monoclinic Pd3NiGe4 in Pm
functional: PET-OMat-S (machine-learned potential)
average volume per atom: 15.9 A^3/atom

monoclinic MgCd2SeTe2 in Cm
functional: PBEsol
average volume per atom: 31.7 A^3/atom

Ti3MoSi3Ge in Pm, -3% uniaxial strain along [100]
functional: PET-MAD-S 1.6 (machine-learned potential)
average volume per atom: 14.9 A^3/atom

hexagonal TiGe in P63/mmc
functional: LDA
average volume per atom: 20.3 A^3/atom

Ag5CoSn2 in Pmm2
functional: MACE-MPA-0 (machine-learned potential)
average volume per atom: 18.4 A^3/atom

trigonal TiNbW2Co8 in P3m1, biaxial ε∥ = +0.75%, (11-20) plane
functional: PET-OMat-S (machine-learned potential)
average volume per atom: 12.3 A^3/atom

rhombohedral ordered In0.5GaAl0.5S3 in R3
functional: MACE-MPA-0 (machine-learned potential)
average volume per atom: 19.4 A^3/atom

cubic LiMn2Te4 in Fd-3m
functional: PBE
average volume per atom: 26.8 A^3/atom

monoclinic zirconium silicate in P2
functional: rigid-ion Morse (force field)
average volume per atom: 17.0 A^3/atom
lab value: ZrSiO4 (I41/amd): volume 10.95 Å³/atom (diffraction)

hexagonal Na2SrSnO4 in P-6m2, -1.6% axial strain in the [0001] direction
functional: PET-MAD-S 1.6+D3(BJ) (machine-learned potential)
average volume per atom: 15.4 A^3/atom

rhombohedral Cu5Ge2 in R-3m, biaxial ε∥ = -2.4%, (0001) plane
functional: PET-MAD-S 1.6 (machine-learned potential)
average volume per atom: 13.0 A^3/atom

rhombohedral TiSiC2 in R3m, biaxial ε∥ = +1%, (0001) plane
functional: PBEsol
average volume per atom: 11.8 A^3/atom

orthorhombic Be3NBi in Pmmm
functional: PET-OMat-S (machine-learned potential)
average volume per atom: 13.1 A^3/atom

CdHg3Te4 in P-4m2
functional: Stillinger-Weber (force field)
average volume per atom: 33.8 A^3/atom

tetragonal Cs2AgInI6 in P4/mmm
functional: PBEsol
average volume per atom: 40.3 A^3/atom

hexagonal ordered Si0.5Ge0.5 in P-6m2, -1.6% axial strain in the [11-20] direction
functional: GFN1-xTB (tight binding)
average volume per atom: 22.8 A^3/atom

tetragonal BaPbZr2O6 in P4/mmm, biaxial ε∥ = -0.5%, (001) plane
functional: PET-OMAD-S (machine-learned potential)
average volume per atom: 14.3 A^3/atom

SnGe3Se4 in C2/m, +0.5% biaxial strain in the (001) plane
functional: PET-OMat-S (machine-learned potential)
average volume per atom: 24.3 A^3/atom

ScGaN2 in P3m1
functional: MACE-MPA-0 (machine-learned potential)
average volume per atom: 13.1 A^3/atom

hexagonal Co2AgCu in P-6m2
functional: SevenNet-0 (machine-learned potential)
average volume per atom: 13.2 A^3/atom

rhombohedral ordered Sn0.25Ge0.75 in R3m, -0.5% axial strain in the [11-20] direction
functional: GFN1-xTB (tight binding)
average volume per atom: 26.1 A^3/atom

monoclinic SnSi2Ge3 in Cc, biaxial ε∥ = -1.5%, (001) plane
functional: PET-MAD-S 1.6 (machine-learned potential)
average volume per atom: 23.0 A^3/atom

rhombohedral ordered Ga0.5Al0.5Sb in R3m
functional: WC
average volume per atom: 28.8 A^3/atom

monoclinic ordered Sn0.5Ge0.5Se0.25S0.5Te0.25 in Pm, Pm ordering, 44% unlike pairs
functional: MACE-MPA-0 (machine-learned potential)
average volume per atom: 27.2 A^3/atom

zinc-blende GaAs in F-43m, +3% biaxial strain in the (001) plane
functional: revPBE
average volume per atom: 25.3 A^3/atom
lab value: unstrained GaAs (F-43m): volume 22.59 Å³/atom (diffraction)

GaAlN2 in Pmc21
functional: SevenNet-l3i5 (machine-learned potential)
average volume per atom: 11.2 A^3/atom

hexagonal Zr2Fe12P7 in P-6
functional: PBE
average volume per atom: 11.6 A^3/atom
lab value: volume 12.00 Å³/atom (diffraction)

trigonal YSc3Al2N6 in P-3m1
functional: r2SCAN
average volume per atom: 10.9 A^3/atom

trigonal WTaAl2 in P3m1
functional: PET-MAD-S 1.6 (machine-learned potential)
average volume per atom: 16.3 A^3/atom

rhombohedral ordered Mg0.6Zn0.4O in R-3m, +1.5% axial strain in the [0001] direction
functional: MACE-MPA-0+D3(BJ) (machine-learned potential)
average volume per atom: 9.7 A^3/atom

β′-AgZn in Pm-3m
functional: PET-MAD-S 1.6 (machine-learned potential)
average volume per atom: 15.6 A^3/atom
lab value: volume 15.72 Å³/atom (diffraction)

orthorhombic Zr2NiAuIn in Cmmm
functional: AM05
average volume per atom: 18.4 A^3/atom